{"compound": "rhombohedral PbZnSSe", "space_group": "#160", "method": "GGA-PBEsol", "energy of formation [eV per atom]": -0.46}
{"compound": "hexagonal CoAg", "space_group": "#187", "method": "optB88-vdW", "remark": "doubtful: it includes the strain energy of another functional's geometry", "energy of formation [eV per atom]": 0.46}
{"compound": "RuVO4", "space_group": "Cmmm", "method": "BLYP", "remark": "doubtful: it includes the strain energy of another functional's geometry", "energy of formation [eV per atom]": -1.94}
{"compound": "tetragonal Pb₂ZrRuO₆", "space_group": "#99", "method": "GGA-PBE", "energy of formation [eV per atom]": -1.71}
{"compound": "cubic NiHg₄", "space_group": "#229", "experiment": "formation enthalpy = -2.4 kcal/mol", "method": "PET-OMat-S (machine-learned potential)", "energy of formation [eV per atom]": 0.03}
{"compound": "monoclinic Si₅Ge₇", "space_group": "#8", "method": "GGA-PBE", "remark": "doubtful: it includes the strain energy of another functional's geometry", "energy of formation [eV per atom]": 0.04}
{"compound": "orthorhombic KLaZr₂O₆", "space_group": "#38", "method": "r²SCAN", "remark": "doubtful: it includes the strain energy of another functional's geometry", "energy of formation [eV per atom]": -3.54}
{"compound": "hexagonal NbWS₄", "space_group": "#187", "method": "vdW-DF", "remark": "doubtful: it includes the strain energy of another functional's geometry", "energy of formation [eV per atom]": -1.02}
{"compound": "rhombohedral ZrNbC₂", "space_group": "#166", "method": "PET-MAD-S 1.6 (machine-learned potential)", "energy of formation [eV per atom]": -0.89}
{"compound": "PbC3", "space_group": "P-4m2", "method": "GGA-PBE", "energy of formation [eV per atom]": 1.60}
{"compound": "rhombohedral TaW₂N₃", "space_group": "#155", "method": "PET-OMat-S (machine-learned potential)", "energy of formation [eV per atom]": -0.57}
{"compound": "cubic Ba₂BiSbO₆", "method": "r²SCAN", "remark": "doubtful: it includes the strain energy of another functional's geometry", "energy of formation [eV per atom]": -2.26}
{"compound": "tetragonal Sn₃Si", "space_group": "#115", "method": "MS2", "energy of formation [eV per atom]": 0.14}
{"compound": "RhCo", "space_group": "Cmmm", "method": "PET-OMat-S (machine-learned potential)", "energy of formation [eV per atom]": 0.23}
{"compound": "orthorhombic BeCd₂HgS₄", "space_group": "#25", "method": "WC", "energy of formation [eV per atom]": -0.60}
{"compound": "orthorhombic ZrO₂ (zirconia)", "space_group": "#29", "experiment": "ZrO2 (phase not stated): formation enthalpy = -3.79 eV/atom (298 K)", "method": "GGA-PBE", "remark": "doubtful: it includes the strain energy of another functional's geometry", "energy of formation [eV per atom]": -3.40}
{"compound": "rhombohedral Ta₄WC₅", "space_group": "#166", "method": "GGA-PBE", "energy of formation [eV per atom]": -0.48}
{"compound": "GeBi3SbS7", "space_group": "P3m1", "method": "rVV10", "energy of formation [eV per atom]": -0.44}
{"compound": "manganese aluminum boride MAB phase", "method": "SCAN", "remark": "doubtful: it includes the strain energy of another functional's geometry", "energy of formation [eV per atom]": -0.39}
{"compound": "orthorhombic HfSi₂CGe₂", "space_group": "#44", "method": "optB86b-vdW", "remark": "doubtful: it includes the strain energy of another functional's geometry", "energy of formation [eV per atom]": 0.13}
{"compound": "tetragonal KBaTi₂O₆", "space_group": "#123", "method": "SevenNet-0 (machine-learned potential)", "energy of formation [eV per atom]": -2.71}
{"compound": "K2CuPCl6", "space_group": "Fm-3m", "method": "SevenNet-l3i5 (machine-learned potential)", "energy of formation [eV per atom]": -1.06}
{"compound": "trigonal Mn₂ZnTe₃", "space_group": "#164", "method": "LDA", "energy of formation [eV per atom]": 0.11}
{"compound": "orthorhombic silicon diselenide", "experiment": "formation enthalpy = -180 kJ/mol (298 K, thermochemical tables)", "method": "PBEsol+D3", "energy of formation [eV per atom]": -0.38}